compound  symmetry  system  functional  result  experiment
VS$_{3}$  P$\bar{1}$, No. 2  -  DFT-LDA  net moment 0.00 μB/atom  -
Sc3IrZn2  I4/mmm  -1% biaxial strain in the (001) plane  r2SCAN meta-GGA  density of states within about 0.4 eV of the Fermi level 0.528 states/eV per atom; energy relative to the unstrained cell 1.938 meV/atom; mean in-plane stress, positive in tension -1.630 GPa  -
MgCdZnHgTe$_{4}$  Pmm2, No. 25  -  PET-OMAD-S (machine-learned potential)  shear modulus (Hill average) 14.03 GPa; Young's modulus (Hill average) 37.73 GPa; Poisson's ratio (Hill average) 0.345; longitudinal speed of sound in a polycrystal 3.187 km/s; transverse speed of sound in a polycrystal 1.550 km/s; elastic Debye temperature 162.6 K  -
Bi$_{4}$SSe$_{3}$Te$_{2}$  R3m, No. 160  -  rev-vdW-DF2  calculated smallest direct gap 0.448 eV  -
Li4Au3Sb  I4/mmm  -  BEEF-vdW  volume 16.9 Å³/atom  -
TiS$_{2}$  Pa$\bar{3}$, No. 205  -  r2SCAN+D3(BJ)  density of states within about 0.4 eV of the Fermi level 0.518 states/eV per atom; shear modulus (Hill average) 45.83 GPa; Young's modulus (Hill average) 121.4 GPa; energy relative to the octahedral (1T) structure 313.7 meV/atom; Poisson's ratio (Hill average) 0.324; longitudinal speed of sound in a polycrystal 7.097 km/s  -
CrAu$_{3}$  Pm$\bar{3}$m, No. 221  (001) biaxial strain, ε = -2%  HSE06 hybrid DFT  density of states within about 0.2 eV of the Fermi level 0.215 states/eV per atom; spin polarisation near the Fermi level -21.27 %; largest spin moment on one atom 4.125 μB  -
PdNi$_{4}$In  P$\bar{6}$m2, No. 187  -  DFT (PBEsol)  lattice constant a 4.195 Å; lattice constant c 5.024 Å; density 9.890 g/cm³; mean distance to the nearest neighbour 2.423 Å  -
AgRhGeS$_{4}$  Imma, No. 74  -  LC-ωPBE  calculated band gap 5.90 eV  -
AlB4Sb3As2  R3m  +2.25% uniaxial strain along [11-20]  DFT (PBEsol)  lattice constant a 3.604 Å; lattice constant c 47.31 Å; density 5.410 g/cm³; mean distance to the nearest neighbour 2.207 Å; shortest distance from As to its first shell of neighbours 2.063 Å; longest distance from As to its first shell of neighbours 2.200 Å  -
wurtzite-stannite ZnCu2GeS4  -  uniaxial strain ε = -1.6% along [010]  HSE06 hybrid DFT  calculated smallest direct gap 1.846 eV  unstrained ZnCu2GeS4 (Pmn21): smallest direct gap 2.38 eV (300 K, electrolyte electroreflectance)
InAl4P4As  Imm2  -  r2SCAN meta-GGA  calculated band gap 1.58 eV  -